Simulation summary

When CaIrPtSn4Sr in Amm2, No. 38 (-0.5% biaxial strain in the (001) plane) is calculated with HSE06, the volume is 23 Å³/atom.
When AgInTe2 in Pca21 is calculated with SevenNet-l3i5 (machine-learned potential), the volume is 35 Å³/atom. When AgInTe2 (I-42d) is measured, the volume is 33.02 Å³/atom (diffraction).
We ran MEAM (force field) on Fe5Al3 in Cmmm (-0.75% uniaxial strain along [001]) and found that its volume is 12 Å³/atom.
When Mo2NbSnS8 in Amm2 (-1.6% uniaxial strain along [001]) is calculated with HSE06+D3(BJ), the volume is 18 Å³/atom.
We ran r2SCAN on IrF4 in Fdd2 (at 2.5 GPa) and found that its volume is 12 Å³/atom.
When Al3Hg2 in P-3m1, No. 164 is calculated with rMS-RPBEl, the volume is 21 Å³/atom.
When AuLaO2 in Pnnm, No. 58 is calculated with CHGNet 0.3.0 (machine-learned potential), the volume is 18 Å³/atom.
We ran rev-vdW-DF2 on Se2V in P-3m1, No. 164 (spins ferromagnetic) and found that its volume is 20 Å³/atom.